When unstrained BaTiO3 (Pm-3m) is measured, the band gap is 3.41 eV (thermal gap from high-temperature equilibrium conductivity (above 600 C), conductivity minimum vs PO2). When cubic BaTiO₃ (Pm-3m) (-4.5% biaxial strain in the (001) plane) is calculated with r2SCAN0, the computed minimum direct energy gap is 4.305 eV.

When Al3PAsSb (P3m1) (+2.25% shear strain between [0001] and [11-20]) is calculated with GW (G₀W₀@PBE), the computed minimum direct energy gap is 1.303 eV.

In the lab, unstrained SiO2 (P42/mnm) shows an optical gap of 8.75 eV (single crystal, 290 K, optical absorption threshold). When alpha-quartz SiO2 (P3121) (-2.4% biaxial strain in the (0001) plane) is calculated with r2SCAN, the computed minimum direct energy gap is 6.946 eV.

We ran LDA on Ge5Si3 (P3m1) (-0.5% uniaxial strain along [11-20]) and found that its computed minimum direct energy gap is 0.296 eV.

We ran HSE06 on Ba₂TiSiO₆ (Fm-3m) and found that its computed minimum direct energy gap is 3.750 eV.

In the lab, SnO2 (Pbcn) shows a band gap of 3.74 eV (film, optical transmission). We ran HSE06@PBE on alpha-PbO2-type SnO2 (Pbcn) and found that its computed minimum direct energy gap is 3.068 eV.

We ran PBE on the lithium bismuth oxide LiBiO₂ (P4mm) and found that its computed minimum direct energy gap is 1.692 eV.

When GaAlN₂O₈ (C2) (-0.8% biaxial strain in the (001) plane) is calculated with PBE+D3(BJ), the computed minimum direct energy gap is 4.316 eV.

When TaSbO₅ (Pm) is calculated with PBE, the computed minimum direct energy gap is 1.706 eV.

When the magnesium zirconium oxide Mg₂ZrO₄ (Imma) (+1% uniaxial strain along [010]) is calculated with PBE, the computed minimum direct energy gap is 3.924 eV.

We ran r2SCAN on LaYO3 (P-3m1) (+3.6% biaxial strain in the (0001) plane) and found that its computed minimum direct energy gap is 3.983 eV.

We ran PBE+D3(BJ) on K₄SrSe₂F₂ (P4/mmm) (+1.2% uniaxial strain along [001]) and found that its computed minimum direct energy gap is 1.339 eV.

When unstrained PbS0.5Se0.5 (alloy, Fm-3m) is measured, the band gap is 0.33 eV (300 K). When ordered PbS₀.₅Se₀.₅ (R-3m) (+3% uniaxial strain along [0001]) is calculated with PBEsol, the computed minimum direct energy gap is 0.359 eV.

When the cerium zirconium oxide Ce₂ZrO₆ (P-3m1) (+1.6% biaxial strain in the (0001) plane) is calculated with HSE06, the computed minimum direct energy gap is 3.288 eV.

Measurements on Nb2O5 (orthorhombic, Pbam) find a band gap of 3.5 eV. When the niobium oxide Nb₂O₅ (Cmmm) is calculated with HSE06@PBE, the computed minimum direct energy gap is 4.050 eV.

We ran HSE06@PBE on Mg3ZnO4 (Cm) and found that its computed minimum direct energy gap is 4.208 eV.